Simulation summary

When WMo2VTe8 [Pm, monoclinic] ((001) biaxial strain, ε = +1.2%) is calculated with r2SCAN+rVV10, the D(E) averaged from about 0.4 eV below to about 0.4 eV above EF is 0.365 states/eV per atom, the strain energy Es is 3.146 meV atom⁻¹ and the average in-plane stress (tensile positive) is 1.728 GPa.
When InGa3Se3S [P3m1, trigonal] is calculated with PBE0@PBE, the theoretical electronic band gap is 2.1 eV.
When CdHgSe2 [P4/mmm, tetragonal] (Amm2 starting geometry) is calculated with PBEsol, the ΔEf is -0.3 eV atom⁻¹.
When W3Mo5N8 [P-6m2, hexagonal] is calculated with PBEsol, the volume per atom is 10 A^3/atom.
When Ti3InN4 [Pm-3m, cubic] is calculated with PBEsol, the D(E) averaged from about 0.2 eV below to about 0.2 eV above EF is 0.461 states/eV per atom, the Hill-averaged shear modulus GH is 141.7 GPa, the Young's modulus E in the Hill approximation is 359.5 GPa, the c11 is 451.7 GPa, the c12 is 162.0 GPa and the c44 is 139.7 GPa.
When Ag3Bi2PS6 [P-3m1] is calculated with TPSS, the theoretical electronic band gap is 0.0 eV.
When HfSnS2Se2 [C2, monoclinic] is calculated with PBEsol, the lowest optical phonon frequency at Γ (imaginary shown as negative) is 35.74 1/cm.
We ran rev-vdW-DF2 on Ge4SSeTe2 [Pm] (remark: doubtful) and found that its length of lattice vector a is 4.503 Å and its unit-cell edge length c is 11.29 Å.
We ran PBE on Cu6MnO8 [R-3m, rhombohedral] (remark: doubtful) and found that its magnetic moment per atom is 0.2 μ_B/atom.
We ran LDA on 4H-Ag [P63/mmc] (started as P63/mmc) and found that its bulk modulus B is 134 GPa. As measured, Ag (Fm-3m) has a bulk modulus of 100.7 GPa (300 K).
When AlTaO4 [C2/m, monoclinic] ([010] axis strained uniaxially by -0.75%) is calculated with PBEsol, the volume per atom is 12 A^3/atom. In experiments on unstrained AlTaO4 (C2/m), the volume is 11.73 Å³/atom (diffraction).
We ran r2SCAN on GeSi5N8 [Pm, monoclinic] and found that its theoretical minimum direct band gap is 4.843 eV.
When CaF2-type CoSi2 ([111] axis strained uniaxially by +0.5%) is calculated with LDA, the D(E) averaged from about 0.2 eV below to about 0.2 eV above EF is 0.333 states/eV per atom, the mean Fermi velocity ⟨vF⟩ is 7.683 10⁵ m/s, the strain energy Es is 0.269 meV atom⁻¹ and the uniaxial stress (+ tensile, − compressive) is 1.337 GPa.
When CuAuBrI [Pmm2] (at 3 GPa) is calculated with PBEsol, the length of lattice vector a is 4.114 Å, the lattice constant b is 4.164 Å, the unit-cell edge length c is 5.988 Å, the mass density is 7.566 g/cm³, the mean nearest-neighbour (NN) spacing is 2.494 Å and the shortest Cu nearest-neighbour distance is 2.411 Å.
We ran PET-OMat-S (machine-learned potential) on B2 TiNi [Pm-3m, cubic] and found that its Hill-averaged shear modulus GH is 32.52 GPa, its Young's modulus E in the Hill approximation is 91.15 GPa, its c11 is 178.3 GPa, its c12 is 142.0 GPa, its c44 is 48.00 GPa and its νH is 0.401. Experimentally, TiNi (Pm-3m) has a Young's modulus of 83 GPa (austenite), a C11 of 180 GPa (B2), a C12 of 150 GPa (B2), a C44 of 40 GPa (B2) and a Poisson's ratio of 0.33 (austenite, typical value for wire). Experimentally, TiNi (phase not stated) has a shear modulus of 27 GPa (parent (austenite) phase).
We ran revPBE on Pt2Ni2GeSi3 [Pm, monoclinic] ([001] axis strained uniaxially by +3.6%) and found that its D(E) averaged from about 0.2 eV below to about 0.2 eV above EF is 0.302 states/eV per atom.
We ran WC on Al2AsSb [P3m1, trigonal] and found that its CBM effective mass is 0.09 m₀.
When GeSiO4 [I4_1md, tetragonal] ([110] axis strained uniaxially by -1%) is calculated with PBEsol, the mean lateral strain ε_lat is 0.321 %.
When Ba5Ni4CO13 [Pm, monoclinic] is calculated with PBE+U, the ΔEf is -2.1 eV atom⁻¹.
We ran HSE06 on cubic SnTiO3 (with the lattice vectors of PbTiO3) and found that its theoretical minimum direct band gap is 2.086 eV.
We ran r2SCAN on In8N5P3 [P3m1, trigonal] ((0001) biaxial strain, ε = +3%) and found that its strain energy Es is 15.67 meV atom⁻¹ and its average in-plane stress (tensile positive) is 4.340 GPa.
When Y4Sb2Se3 [P-43m, cubic] (with the lattice vectors of Y4Sb2Te3) is calculated with LDA, the theoretical minimum direct band gap is 0.306 eV.
When PtSSe [P-1] (P-1 order with 54% unlike pairs) is calculated with LDA (VWN), the D(E) averaged from about 0.4 eV below to about 0.4 eV above EF is 0.209 states/eV per atom.
We ran LDA on SnO [P4/nmm, tetragonal] (with the lattice vectors of PbO) and found that its theoretical minimum direct band gap is 1.726 eV. When unstrained SnO (P4/nmm) is measured, the smallest direct gap is 2.5 eV.
We ran PBEsol on RhPb [P63/mmc] (on the lattice of RhSn) and found that its lowest optical phonon frequency at Γ (imaginary shown as negative) is 123.0 1/cm.
When TaVO5 [I4mm, tetragonal] is calculated with HSE06, the theoretical minimum direct band gap is 1.310 eV.
When Sr2WTeO8 [I-4, tetragonal] is calculated with PBE, the theoretical minimum direct band gap is 3.132 eV.
We ran revPBE on ThCr2Si2-type LaCo2Si2 [I4/mmm] and found that its D(E) averaged from about 0.2 eV below to about 0.2 eV above EF is 0.778 states/eV per atom.
When ZB GaAs ((001) biaxial strain, ε = -1.5%) is calculated with PBE, the strain energy Es is 3.719 meV atom⁻¹ and the average in-plane stress (tensile positive) is -1.690 GPa.
We ran revTPSS on Cs2ZrCl6 [Fm-3m] and found that its volume per atom is 34 A^3/atom. In experiments on it, the volume is 31.31 Å³/atom (diffraction).
We ran rSCAN on hcp Ru [P6_3/mmc, hexagonal] (at p = 4 GPa) and found that its D(E) averaged from about 0.2 eV below to about 0.2 eV above EF is 0.776 states/eV per atom.
We ran LDA on MnTe [P6_3/mmc, hexagonal] and found that its volume per atom is 17 A^3/atom. When MnTe (Fm-3m) is measured, the volume is 26.73 Å³/atom (diffraction).